Formula, Symmetry, Case, Method, Remark, Highest phonon wavenumber at q = 0 (without LO–TO splitting) [cm-1], expt.
Ag5Sn, No. 189, "(0001) biaxial strain, ε = -2%", HSE06 hybrid DFT, without LO-TO splitting, 152, -
CoP (cobalt monophosphide), No. 109, -, DFT-LDA, without LO-TO splitting, 394, -
Ge2SSeTe2, Imm2, -, GGA-PBEsol, without LO-TO splitting, 243, -
ZrP2O6F2, No. 164, -, vdW-DF-cx, without LO-TO splitting, 1097, -
In2S2BrI, No. 25, -, PET-OMat-S+D3(BJ) (machine-learned potential), without LO-TO splitting, 317, -
In2SnS, I-42d, -1.5% biaxial strain in the (001) plane, PET-OMat-S (machine-learned potential), without LO-TO splitting, 209, -
CdGa2O4 (cadmium gallate), No. 111, -, r2SCAN meta-GGA, without LO-TO splitting, 685, -
Ga2NSb, No. 26, -, r2SCAN meta-GGA, without LO-TO splitting, 563, -
LiTiNO, No. 59, -, SevenNet-l3i5 (machine-learned potential), without LO-TO splitting, 630, -
Al4C2SSe, No. 82, shear strain of +3.6% between the [100] and [001] directions, r2SCAN meta-GGA, without LO-TO splitting, 763, -
CoAs2 (cobalt diarsenide), No. 14, -, PET-OMAD-S (machine-learned potential), without LO-TO splitting, 320, -
CaLi2Zn2, No. 139, in the CaCu2Zn2 lattice, PET-OMat-S (machine-learned potential), without LO-TO splitting, 435, -
SrCaNCl, No. 186, -, GGA-PBEsol, without LO-TO splitting, 481, -
Bi2S2BrI, No. 25, -, rev-vdW-DF2, without LO-TO splitting, 207, -
Sc2S, No. 129, "biaxially strained by +1.5% in the (100) plane, cell otherwise fixed", PET-OMat-S (machine-learned potential), without LO-TO splitting, 341, -
VPdGa2, P4/mmm, -, PET-OMat-S (machine-learned potential), without LO-TO splitting, 252, -
tetragonal zircon bismuth vanadate, No. 141, uniaxial strain ∥ [001]: +3%, r2SCAN meta-GGA, without LO-TO splitting, 871, unstrained BiVO4 (I41/amd): highest zone-centre phonon 858 cm⁻¹ (Raman)
Zr5S2Se6Te2, No. 156, -, r2SCAN+rVV10, without LO-TO splitting, 314, -
HgPbS2, No. 115, -, rVV10, without LO-TO splitting, 239, -
WCoRu, No. 44, -, GGA-PBEsol, without LO-TO splitting, 209, -
Cs2RbMg3H9, No. 166, uniaxial strain ∥ [11-20]: -1%, r2SCAN meta-GGA, without LO-TO splitting, 1266, -
ordered Mg0.5Zn0.5Te, No. 115, "(001) biaxial strain, ε = -0.75%", GGA-PBEsol, without LO-TO splitting, 302, -
ordered HgS0.4Se0.6, No. 160, -, PET-OMAD-S (machine-learned potential), without LO-TO splitting, 267, -
AlSe (aluminum monoselenide), No. 166, -, HSE06+D3, without LO-TO splitting, 468, -
TiHfGa6, P4/mmm, -, GGA-PBEsol, without LO-TO splitting, 234, -
Li2BeSiTe4, No. 82, pressure: 4 GPa, r2SCAN meta-GGA, without LO-TO splitting, 488, -
BaAg2Pb2, No. 139, -, GGA-PBEsol, without LO-TO splitting, 129, -
CaZn3SeTe3, R3m, -, PET-MAD-S 1.6+D3(BJ) (machine-learned potential), without LO-TO splitting, 235, -
MgCd3S3Se, No. 156, pressure: 3 GPa, HSE03, without LO-TO splitting, 337, -
AlB3N3Sb, R3m, -, MACE-MPA-0 (machine-learned potential), without LO-TO splitting, 1135, -
CaAg3Ga2, No. 65, "(001) biaxial strain, ε = -2%", MACE-MPA-0 (machine-learned potential), without LO-TO splitting, 207, -
ordered Cd0.8Hg0.2Se, No. 160, pressure: 2 GPa, MACE-MPA-0+D3(BJ) (machine-learned potential), without LO-TO splitting, 202, -